First-principles data

Q: What does PBEsol give for aluminium nitride (+3.6% isotropic strain within the (0001) plane)?
A: The volume is 11 Å³/atom.
Measurements on unstrained AlN (P63mc) find a volume of 10.43 Å³/atom (diffraction).